Computed values

compound  symmetry  system  expt.  method  remark  result
ordered Sn0.5Ge0.5  P-6m2  under uniaxial strain of -1.5% in the [0001] direction  -  r2SCAN meta-GGA  -  a-axis lattice constant 4.327 angstrom; lattice constant c 7.032 angstrom; D_calc 5.574 g cm⁻³; nearest-neighbor distance averaged over all atoms 2.555 angstrom; minimum first-shell distance around Ge 2.463 angstrom; d_max from Ge to its first coordination shell 2.647 angstrom
YMoN3  Ama2  -  -  HSE06 hybrid DFT  -  a-axis lattice constant 3.731 angstrom; b-axis lattice constant 14.38 angstrom; lattice constant c 5.392 angstrom; D_calc 5.209 g cm⁻³; nearest-neighbor distance averaged over all atoms 1.932 angstrom
NiGa2S4  C2/m  under uniaxial strain of -1.5% in the [010] direction  -  rVV10  -  a-axis lattice constant 6.387 angstrom; b-axis lattice constant 3.616 angstrom; lattice constant c 12.10 angstrom; D_calc 3.879 g cm⁻³; nearest-neighbor distance averaged over all atoms 2.303 angstrom; minimum first-shell distance around S 2.247 angstrom
Cs3RbAu2P2  Pm  (001) plane strained biaxially by +3%  -  r2SCAN meta-GGA  -  a-axis lattice constant 6.691 angstrom; b-axis lattice constant 6.846 angstrom; lattice constant c 6.532 angstrom; D_calc 5.564 g cm⁻³; nearest-neighbor distance averaged over all atoms 3.004 angstrom; minimum first-shell distance around P 2.398 angstrom
HfRuI6  P-31m  (0001) plane strained biaxially by +1.5%  -  HSE06+D3  -  a-axis lattice constant 7.468 angstrom; lattice constant c 6.458 angstrom; D_calc 5.543 g cm⁻³; nearest-neighbor distance averaged over all atoms 2.728 angstrom; minimum first-shell distance around Ru 2.715 angstrom; d_max from Ru to its first coordination shell 2.715 angstrom
rhombohedral KNbO3  -  -  KNbO3 (orthorhombic, Amm2): density 4.617 g/cm³  r2SCAN meta-GGA  -  a-axis lattice constant 5.680 angstrom; lattice constant c 6.985 angstrom; D_calc 4.595 g cm⁻³; nearest-neighbor distance averaged over all atoms 2.066 angstrom; minimum first-shell distance around Nb 1.892 angstrom; d_max from Nb to its first coordination shell 2.143 angstrom
Hf2WPd  Cmmm  -  -  r2SCAN meta-GGA  -  a-axis lattice constant 4.689 angstrom; b-axis lattice constant 4.693 angstrom; lattice constant c 6.599 angstrom; D_calc 14.80 g cm⁻³; nearest-neighbor distance averaged over all atoms 2.853 angstrom; average nearest-neighbor distance around W (CN = 8) 2.840 angstrom
Ge3Si2C  I-4m2  at 2.5 GPa  -  r2SCAN meta-GGA  -  a-axis lattice constant 3.667 angstrom; lattice constant c 15.70 angstrom; D_calc 4.500 g cm⁻³; nearest-neighbor distance averaged over all atoms 2.221 angstrom; minimum first-shell distance around Si 2.322 angstrom; d_max from Si to its first coordination shell 2.330 angstrom
CaMgAsCl  R-3m  under 1.5 GPa  -  HSE06+D3  -  a-axis lattice constant 4.265 angstrom; lattice constant c 35.79 angstrom; D_calc 3.088 g cm⁻³; nearest-neighbor distance averaged over all atoms 2.673 angstrom; minimum first-shell distance around Ca 2.748 angstrom; d_max from Ca to its first coordination shell 3.042 angstrom
D022 VAl3  I4/mmm  -0.5% biaxial strain in the (110) plane  unstrained VAl3 (D0_22, I4/mmm): a = 3.78, c = 8.33 Å  r2SCAN meta-GGA  -  a-axis lattice constant 3.737 angstrom; lattice constant c 8.200 angstrom; D_calc 3.825 g cm⁻³; nearest-neighbor distance averaged over all atoms 2.634 angstrom; minimum first-shell distance around V 2.634 angstrom; d_max from V to its first coordination shell 2.774 angstrom
AgPb2Br5  C2/c  under 0.5 GPa  AgPb2Br5 (C2/c): a = 16.697, b = 7.053, c = 7.982 Å (crystal structure determination, on the paper's own axes)  r2SCAN meta-GGA  -  a-axis lattice constant 16.62 angstrom; b-axis lattice constant 7.108 angstrom; lattice constant c 7.989 angstrom; D_calc 6.522 g cm⁻³; nearest-neighbor distance averaged over all atoms 2.894 angstrom; minimum first-shell distance around Pb 2.952 angstrom
MgTiIrGa  F-43m  +1% uniaxial strain along [111]  -  HSE06 hybrid DFT  -  a-axis lattice constant 6.202 angstrom; D_calc 9.303 g cm⁻³; nearest-neighbor distance averaged over all atoms 2.676 angstrom; minimum first-shell distance around Ti 2.674 angstrom; d_max from Ti to its first coordination shell 2.719 angstrom; average transverse strain -0.206 %
TaWSe3Te  Pm  -  -  r2SCAN+D3(BJ)  -  a-axis lattice constant 5.960 angstrom; b-axis lattice constant 3.439 angstrom; lattice constant c 6.882 angstrom; D_calc 8.960 g cm⁻³; nearest-neighbor distance averaged over all atoms 2.575 angstrom; average nearest-neighbor distance around Te (CN = 3) 2.745 angstrom
CuBO2  I-42d  -  -  r2SCAN meta-GGA  -  a-axis lattice constant 4.326 angstrom; lattice constant c 6.856 angstrom; D_calc 5.506 g cm⁻³; nearest-neighbor distance averaged over all atoms 1.646 angstrom
Hg4Mg3Se2Te5  R3m  -  -  r2SCAN meta-GGA  -  a-axis lattice constant 4.536 angstrom; lattice constant c 77.30 angstrom; D_calc 6.045 g cm⁻³; nearest-neighbor distance averaged over all atoms 2.738 angstrom
WNi8  I4/mmm  -  -  r2SCAN meta-GGA  -  a-axis lattice constant 7.461 angstrom; lattice constant c 3.535 angstrom; D_calc 11.03 g cm⁻³; nearest-neighbor distance averaged over all atoms 2.480 angstrom
TiCuB  Cmcm  (001) plane strained biaxially by -1.5%  -  r2SCAN meta-GGA  -  a-axis lattice constant 3.203 angstrom; b-axis lattice constant 13.04 angstrom; lattice constant c 3.034 angstrom; D_calc 6.406 g cm⁻³; nearest-neighbor distance averaged over all atoms 2.099 angstrom; minimum first-shell distance around B 1.761 angstrom
GeH3Cl  Cmc21  under 3 GPa  -  HSE06+D3  -  a-axis lattice constant 6.586 angstrom; b-axis lattice constant 5.191 angstrom; lattice constant c 7.851 angstrom; D_calc 2.749 g cm⁻³; nearest-neighbor distance averaged over all atoms 1.647 angstrom; minimum first-shell distance around H 1.506 angstrom
RbIn4I5  I4/m  (001) plane strained biaxially by +1.5%  -  HSE06 hybrid DFT  -  a-axis lattice constant 11.43 angstrom; lattice constant c 7.100 angstrom; D_calc 4.223 g cm⁻³; nearest-neighbor distance averaged over all atoms 3.502 angstrom; minimum first-shell distance around Rb 3.550 angstrom; d_max from Rb to its first coordination shell 3.734 angstrom
BaN6  Fddd  -  BaN6 (P21/m): density 3.22 g/cm³  r2SCAN meta-GGA  -  a-axis lattice constant 6.359 angstrom; b-axis lattice constant 12.17 angstrom; lattice constant c 12.47 angstrom; D_calc 3.047 g cm⁻³; nearest-neighbor distance averaged over all atoms 1.412 angstrom; average nearest-neighbor distance around Ba (CN = 8) 2.864 angstrom
N3SO2F  Cc  -  a = 7.002, b = 13.512, c = 5.017 Å (150 K, X-ray diffraction, on the paper's own axes)  r2SCAN+D3(BJ)  doubtful: two programs disagree under rVV10  a-axis lattice constant 6.908 angstrom; b-axis lattice constant 13.35 angstrom; lattice constant c 4.940 angstrom
ScGaAl  Pmma  -  -  r2SCAN meta-GGA  -  a-axis lattice constant 4.372 angstrom; b-axis lattice constant 3.227 angstrom; lattice constant c 7.572 angstrom; D_calc 4.404 g cm⁻³; nearest-neighbor distance averaged over all atoms 2.670 angstrom
Cs2CuAuI6  I4/mmm  -  -  HSE06 hybrid DFT  -  a-axis lattice constant 8.387 angstrom; lattice constant c 12.30 angstrom; D_calc 4.942 g cm⁻³; nearest-neighbor distance averaged over all atoms 2.909 angstrom
Pb6S5  C2/m  -  -  r2SCAN meta-GGA  -  a-axis lattice constant 7.181 angstrom; b-axis lattice constant 12.46 angstrom; lattice constant c 7.243 angstrom; D_calc 7.623 g cm⁻³; nearest-neighbor distance averaged over all atoms 2.944 angstrom; interaxial angle β in the conventional cell 109.3 deg
GeSb2Te4  R3m  +2% biaxial strain in the (0001) plane  unstrained GeSb2Te4 (stable, layered, R-3m): density 6.467 g/cm³ (calculated from lattice parameters)  r2SCAN+rVV10  -  a-axis lattice constant 4.307 angstrom; lattice constant c 42.14 angstrom; D_calc 6.082 g cm⁻³; nearest-neighbor distance averaged over all atoms 2.984 angstrom; minimum first-shell distance around Sb 3.003 angstrom; d_max from Sb to its first coordination shell 3.188 angstrom
Na2SnTeO6  R3  under uniaxial strain of -2% in the [0001] direction  -  r2SCAN meta-GGA  -  a-axis lattice constant 5.352 angstrom; lattice constant c 15.48 angstrom; D_calc 5.036 g cm⁻³; nearest-neighbor distance averaged over all atoms 2.022 angstrom; minimum first-shell distance around Te 1.927 angstrom; d_max from Te to its first coordination shell 1.957 angstrom
MgTiPt6  P4/mmm  -  -  r2SCAN meta-GGA  -  a-axis lattice constant 3.926 angstrom; lattice constant c 7.815 angstrom; D_calc 17.13 g cm⁻³; nearest-neighbor distance averaged over all atoms 2.750 angstrom
beta-cristobalite SiO2  I-42d  -0.8% biaxial strain in the (001) plane  unstrained SiO2 (amorphous, fused silica): density 2.21 g/cm³ (298 K); unstrained SiO2 (β-cristobalite, I-42d): a = 5.07, c = 7.17 Å  HSE06 hybrid DFT  -  a-axis lattice constant 4.995 angstrom; lattice constant c 7.357 angstrom; D_calc 2.174 g cm⁻³; nearest-neighbor distance averaged over all atoms 1.609 angstrom; minimum first-shell distance around Si 1.609 angstrom; d_max from Si to its first coordination shell 1.609 angstrom
TiV4Mo3  P4/mmm  -  -  r2SCAN meta-GGA  -  a-axis lattice constant 4.331 angstrom; lattice constant c 6.160 angstrom; D_calc 7.754 g cm⁻³; nearest-neighbor distance averaged over all atoms 2.645 angstrom
Ba2Cu2Cd2S5  C2/m  -  -  HSE06 hybrid DFT  -  a-axis lattice constant 14.69 angstrom; b-axis lattice constant 4.121 angstrom; lattice constant c 9.283 angstrom; D_calc 5.079 g cm⁻³; nearest-neighbor distance averaged over all atoms 2.533 angstrom; interaxial angle β in the conventional cell 113.7 deg
PtPd2In  P4/mmm  -  -  r2SCAN meta-GGA  -  a-axis lattice constant 4.034 angstrom; lattice constant c 3.943 angstrom; D_calc 13.53 g cm⁻³; nearest-neighbor distance averaged over all atoms 2.820 angstrom
K2CdCl4  C2/m  -  -  HSE06 hybrid DFT  doubtful: two programs disagree under PBEsol  a-axis lattice constant 13.66 angstrom